DFT results

| Formula | Space group | Case | Theory | Remark | Result | experimental value |
|---|---|---|---|---|---|---|
| PbFCl-type barium hydride chloride | - | - | HSE06@PBE | - | computed smallest direct gap 4.583 eV | - |
| LaTaO4 | P-4m2 | - | LDA | - | formation energy -3.34 eV/atom | - |
| cubic boron monophosphide | - | - | HSE06@PBE | - | computed smallest direct gap 4.320 eV | BP (F-43m): smallest direct gap 4.25 eV (film, photo- and electroreflectance) |
| NiCo$_3$Si$_8$ | Cmmm | -0.5% isotropic strain within the (001) plane | LDA | - | volume 12.3 Å³/atom | - |
| PbSi$_4$Ge$_5$ | Cm | - | GGA-PBEsol | - | density 4.940 g/cm³; mean distance to the nearest neighbour 2.419 Å; lattice constant a 20.91 Å; lattice constant b 4.004 Å; lattice constant c 5.695 Å; β of the conventional cell 105.7 ° | - |
| Sn2CSi | P3m1 | - | GGA-PBE | - | volume 20.6 Å³/atom | - |
| Al$_3$PAs$_2$ | P3m1 | - | LDA | without LO-TO splitting | highest zone-center phonon frequency 435 cm-1 | - |
| CrTiHf$_2$N$_4$ | P2/m | under biaxial strain of +3% in the (100) plane, other dimensions fixed | r2SCAN+rVV10 | - | density of states within about 0.2 eV of the Fermi level 0.499 states/eV per atom; spin polarisation near the Fermi level 21.29 %; largest spin moment on one atom 2.661 μB | - |
| HfGeO4 | P-4m2 | at 16 GPa | GGA-PBE | - | computed smallest direct gap 1.366 eV | - |
| NiAl | R-3m | +1.6% biaxial strain in the (0001) plane | PET-OMat-S (machine-learned potential) | without LO-TO splitting | highest zone-center phonon frequency 334 cm-1 | - |
| ordered Mg$_{0.5}$Zn$_{0.5}$O | R$\bar{3}$m | -2% isotropic strain within the (0001) plane | RPBE | - | hole mass (harmonic mean over directions) 1.186 m_e; energy relative to the unstrained cell 8.797 meV/atom; mean in-plane stress, positive in tension -7.208 GPa | - |
| ordered RuGe$_{0.125}$Si$_{0.875}$ | Cm | - | r²SCAN | doubtful: it includes the strain energy of another functional's geometry | formation energy -0.53 eV/atom | - |